Compound, Space group, Case, Method, Remark, Result, experiment
hexagonal HgCu5, "P-62m, No. 189", -, HISS, -, atomic volume 13.5 Å³ per atom, -
trigonal Mn2Fe3Al4, "P-3m1, No. 164", under 8 GPa pressure, mBEEF, "doubtful: the cells may be in different spin or electronic states, so their differences needn't come from the stated change", density of states N(E) averaged over approximately E_F ± 0.2 eV 0.561 states/eV per atom; spin polarization near the Fermi level -29.13 %; maximum spin magnetic moment on a single atom 2.622 Bohr magnetons, -
orthorhombic CaS2, "Pna21, No. 33", -, rev-vdW-DF2, -, G_H 21.73 GPa; Young's modulus (Voigt–Reuss–Hill average) 57.07 GPa; isotropic Poisson ratio (VRH) 0.313; polycrystalline longitudinal sound velocity 5.551 km/s; polycrystalline shear wave velocity 2.895 km/s, -
tetragonal Cs2VF2I4, "I4/mmm, No. 139", -, PET-OMat-S (machine-learned potential), -, atomic volume 43.3 Å³ per atom, -
ScInSe3, P21/m, -, GGA-PBEsol, without LO-TO splitting, highest Γ-point phonon frequency 278 cm⁻¹, -
tetragonal HgTa2O6, "P42/mnm, No. 136", -, BEEF-vdW, -, directionally averaged hole effective mass (harmonic mean) 2.259 m_e; G_H 60.23 GPa; Young's modulus (Voigt–Reuss–Hill average) 161.7 GPa; c11 220.3 GPa; c12 138.4 GPa, -
rhombohedral Lu8O8H7F, "R3m, No. 160", under 20 GPa pressure, DD-r²SCANH, -, computed E_g (direct) 5.168 eV, -
orthorhombic Zn3N2, "Fmmm, No. 69", "uniaxial strain ∥ [001]: -3.6%, transverse dimensions constant", GGA-PBEsol, doubtful: it relaxed to a cell whose proportions differ from the given one's by over 8%, computed energy band gap 0.00 eV, "Zn3N2 (cubic anti-bixbyite, Ia-3): optical gap = 1.35 eV (film, optical transmittance and reflectance)"
orthorhombic Ag2SnSSe2, "Cmc21, No. 36", -, PET-MAD-S 1.6 (machine-learned potential), -, atomic volume 26.5 Å³ per atom, -
tetragonal Ti5Co4Ag, "P4/mmm, No. 123", -, SevenNet-l3i5 (machine-learned potential), -, G_H 33.80 GPa; Young's modulus (Voigt–Reuss–Hill average) 93.89 GPa; c11 183.5 GPa; c12 128.2 GPa; c13 123.7 GPa; c33 157.7 GPa, -
Ba4Zr3TiO12, P4/mmm, -, GGA-PBEsol, -, atomic volume 14.1 Å³ per atom, -
rhombohedral CdZnTe2, "R3m, No. 160", -3% equibiaxial strain in (0001), HSE06@PBE, -, computed energy band gap 1.56 eV, -
monoclinic In3Ga2As5, "C2, No. 5", -1.2% equibiaxial strain in (100), r²SCAN, -, computed energy band gap 0.39 eV, -
orthorhombic In3AlSb4, "Pmm2, No. 25", -, r²SCAN, -, total-energy difference E − E(ordered I-42m) 2.841 meV atom⁻¹, -
Mg7Sn, P-6m2, -, SCAN, -, atomic volume 22.5 Å³ per atom, -
PdSe, P63/mmc, -, LDA, -, atomic volume 17.5 Å³ per atom, "PdSe (P42/mbc): volume = 19.50 Å³/atom (153 K, diffraction)"
Hf2VW3, P4/mmm, -, GGA-PBEsol, without LO-TO splitting, highest Γ-point phonon frequency 272 cm⁻¹, -
tetragonal Mn2NiPd, "P4/nmm, No. 129", -, GGA-PBEsol, not the ground state, crystallographic density D_x 9.098 g cm⁻³; nearest-neighbor distance averaged over all atoms 2.518 Å; lattice parameter along the a axis 2.721 Å; lattice constant c 13.56 Å; mean distance between the manganese site and the 12 closest atoms 2.591 Å, -
V4Pd, Fmmm, at 12 GPa, GGA-PBEsol, -, atomic volume 12.6 Å³ per atom, -
monoclinic CdClI, "C2/m, No. 12", -, vdW-DF2, -, atomic volume 34.0 Å³ per atom, -
Ti2NbTe4, C2/m, +1.5% biaxial strain in the (001) plane, GGA-PBEsol, -, density of states N(E) averaged over approximately E_F ± 0.2 eV 0.840 states/eV per atom; spin polarization near the Fermi level 4.32 %; maximum spin magnetic moment on a single atom 0.341 Bohr magnetons; E_strain 3.719 meV atom⁻¹; mean in-plane stress σ_∥ (positive = tensile) 2.013 GPa, -
Zr6WPd, I4/mmm, -, mBEEF, -, density of states N(E) averaged over approximately E_F ± 0.2 eV 1.117 states/eV per atom, -
tetragonal BaCa2GaO4F, "I4/mcm, No. 140", -, HLE17, -, computed energy band gap 5.08 eV, -
rhombohedral Ga7AlN2Sb6, "R3m, No. 160", -, PET-MAD-S 1.6 (machine-learned potential), -, wavenumber of the lowest-lying optical phonon at the Brillouin zone centre (negative if imaginary) -126.0 cm⁻¹, -